DFT results

formula  symmetry  expt.  theory  result
TlPdRhF₆  P312  -  r²SCAN shifted to the HSE06 gap  direct absorption edge (α = 1 μm⁻¹) 3.19 eV; calculated excess of the optical onset over the energy gap 0.00 eV; direct absorption edge (α = 10 μm⁻¹) 3.37 eV; direct optical absorption coefficient α at λ = 589 nm 0.00 per μm; ideal solar cell efficiency η (thickness L = 0.5 μm, direct absorption) 2.1 %
Sr₂PtZn₂  C2/m  -  DFT (r2SCAN)  elastic constant C46 0.5 GPa
HfBeSi  P63/mmc  -  DFT (r2SCAN)  volume-normalized absorption cross section of a small nanosphere in water (400–700 nm) 13 μm²/μm³; volume-normalized absorption cross section of a small nanosphere in water (700–1350 nm) 5.2 μm²/μm³
Ag4Hg3Sn2Se9  P1  -  r²SCAN+rVV10  volume 26.9 Å³ per atom
C₄H₇N₅O  P-1  volume = 8.73 Å³/atom (100 K, diffraction)  r²SCAN+rVV10  volume 8.3 Å³ per atom
C₇H₁₀F₆O₃  P2₁  -  r²SCAN with spin–orbit coupling  electronic band gap at the r2SCAN+SOC level 6.74 eV
ZrPtAuIn  F-43m  -  DFT (r2SCAN)  bare intraband plasma frequency ħω_p 5.26 eV; lowest volume plasmon energy E_p 12.74 eV; localized surface plasmon resonance quality factor −ε_1/ε_2 at 633 nm 0.07; total solar absorptance of an opaque surface 43 %; daylight transmission at 10 nm thickness 29 %; mean imaginary part of the interband dielectric function from 800 to 2500 nm 29
Mg₂V₃O₈  P6₃mc  -  r²SCAN+U  ab-plane hole mass 15 m_0; m_h* along c 12 m_0